Computed values

CoHfSnO6 [P321] | r2SCAN+U+rVV10 | net moment: 0.00 μB per atom
Li4NbV2Mo5N12 [P321], double counting: following, bands: r2scan, kelvin: 600 | r2SCAN+DMFT at 600 K | magnetic ions' share of the states at the poorer edge of the gap by DMFT, taken as 0 if there is no gap or a wide band sets it: 0.00 %
AsF5 [R32] | r2SCAN+rVV10 | volume: 14.8 Å³ per atom [experiment: AsF5 (P63/mmc): volume = 15.42 Å³/atom (diffraction)]
NaCa$_3$Mn$_8$Si$_8$ [P4/mmm] | PBEsol | volume: 15.5 Å³ per atom
BaTe$_2$O$_7$ [P2/c] | r2SCAN | net moment: 0.00 μB per atom
MgSiO$_3$ perovskite | derived from r2SCAN and from AFQMC on cohesion (with the RPA's size correction) | cohesive energy per volume by AFQMC: 0.718 eV/Å³
NiO [P63/mmc] | HSE06 | net moment: 0.00 μB per atom
Sc$_4$Se$_5$ [C2/m] | r2SCAN+rVV10 | density: 4.85 g/cm³ | energy above competing phases: -2 meV/atom | cohesive energy: 5.34 eV/atom | states at Fermi level: 0.41 per eV per atom
BaGeO2(SO4) [Cmcm] | r2SCAN | net moment: 0.00 μB per atom
Ba2Fe2Zn2GeAs3 [Pm] | r2SCAN | largest atomic moment: 2.93 μB | magnetisation: 0.00 T | size of the spin polarisation at Fermi level: 0.00 % | lead of parallel spins over the best other order: -169 meV per magnetic atom
TaMnFe$_3$Ge (10$\bar{1}$1) surface [P6$_3$mc] | r2SCAN+rVV10 | surface energy: 2.62 J/m²
SnGeSi$_2$ [P$\bar{1}$], spin polarization neglected | r2SCAN | energy of formation: 0.05 eV per atom
SrHfSnS$_5$ [Cmc2$_1$] | r2SCAN | net moment: 0.00 μB per atom
Pr$_3$Lu$_3$CrSbTe [P$\bar{6}$], element: Cr, hole: whole | r2SCAN, with a whole hole | cross-section at the first peak of the Cr K edge with a whole hole: 0.0267 Mb
Cd$_3$Cr$_9$TeS$_{15}$ [Pm] | r2SCAN | net moment: 1.00 μB per atom
YCo [Pnma] | r2SCAN | lead of the best altermagnetic order over the best other: -2.0 meV per magnetic atom
Li$_2$RuVO$_6$ [Pc] | r2SCAN | largest atomic moment: 1.28 μB | magnetisation: 0.00 T | lead of parallel spins over the best other order: -159 meV per magnetic atom
Cu$_9$Ge [R$\bar{3}$] | r2SCAN | energy of formation: 0.01 eV per atom
Ag$_2$MgO$_2$ [P2$_1$2$_1$2] | r2SCAN | net moment: 0.00 μB per atom
T′-phase La$_2$CuO$_4$ | r2SCAN+U | volume: 14.4 Å³ per atom [experiment: La2CuO4 (Cmce): volume = 13.58 Å³/atom (diffraction)]
MnFeSbO$_6$ [Pmn2$_1$] | r2SCAN+U | gain of a spin spiral over the lowest collinear order: 0.0 meV per magnetic atom | twist of the spin spiral: 0 ° per nm | angle from collinear of the spiral's nearest spins that turn: 0.00 ° | share of a twist's cost that competing couplings take away: 45 %
Ta$_2$NbO$_8$ [C2/m] | r2SCANh | volume: 13.2 Å³ per atom
Cu2MoO6 [P-1] | r2SCAN | net moment: 0.00 μB per atom
LuNbO3 [P-1] | r2SCAN | energy of formation: -3.19 eV per atom